cubic MnFeAgGe (space group F-43m, No. 216)
functional: DFT-PBEsol
formation enthalpy: 0.28 eV atom⁻¹

trigonal MoReS$_3$Te (space group P3m1, No. 156)
functional: DFT-PBE
remark: doubtful: it includes the strain energy of another functional's geometry
formation enthalpy: -0.42 eV atom⁻¹

cubic KLaFeTaO$_6$ (space group F-43m, No. 216)
functional: SCAN
remark: doubtful: it includes the strain energy of another functional's geometry
formation enthalpy: -2.70 eV atom⁻¹

InAl2N2As (space group P3m1)
functional: DFT-PBEsol
formation enthalpy: -0.76 eV atom⁻¹

trigonal GeSiO$_4$ (space group P-3m1, No. 164)
functional: DFT-PBEsol
formation enthalpy: -2.19 eV atom⁻¹

monoclinic K$_2$SbNbO$_6$ (space group Pm, No. 6)
functional: vdW-DF2
remark: doubtful: it includes the strain energy of another functional's geometry
formation enthalpy: -2.27 eV atom⁻¹

Cu3Au-type PtCu$_3$
functional: MACE-MPA-0 (machine-learned potential)
formation enthalpy: -0.14 eV atom⁻¹
measured: formation enthalpy -43.19 kJ/mol (powder, direct synthesis calorimetry)

orthorhombic AuIn$_4$ (space group Ccce, No. 68)
functional: LAK
remark: doubtful: it includes the strain energy of another functional's geometry
formation enthalpy: -0.12 eV atom⁻¹

PtSn4 (space group Ccce)
functional: PET-MAD-S 1.6 (machine-learned potential)
formation enthalpy: -0.22 eV atom⁻¹

SnS2 (space group Fd-3m)
functional: DFT (LDA)
formation enthalpy: -0.49 eV atom⁻¹
measured: SnS2 (P-3m1): formation enthalpy -167.4 kJ/mol (298 K)

tetragonal Cd$_2$SiGeAs$_4$ (space group I-4, No. 82)
functional: DFT-r2SCAN
formation enthalpy: -0.18 eV atom⁻¹

trigonal Cd$_3$O$_2$Se (space group P-3m1, No. 164)
functional: SevenNet-0 (machine-learned potential)
formation enthalpy: -0.75 eV atom⁻¹

rhombohedral potassium germanium iodide (space group R3m, No. 160)
functional: MS2
remark: doubtful: it includes the strain energy of another functional's geometry
formation enthalpy: -0.89 eV atom⁻¹

tetragonal potassium hexabromostannate (space group P4/mnc, No. 128)
functional: PET-MAD-S 1.6 (machine-learned potential)
formation enthalpy: -1.49 eV atom⁻¹
measured: K2SnBr6 (P21/c): formation enthalpy -1214 kJ/mol, or -1.398 eV per atom (at 298 K, by solution calorimetry)

Hg2AsCl (space group P3m1)
functional: PBE+D3(BJ)
formation enthalpy: -0.14 eV atom⁻¹

AuSi4 (space group Ccce)
functional: PET-OMat-S (machine-learned potential)
formation enthalpy: 0.27 eV atom⁻¹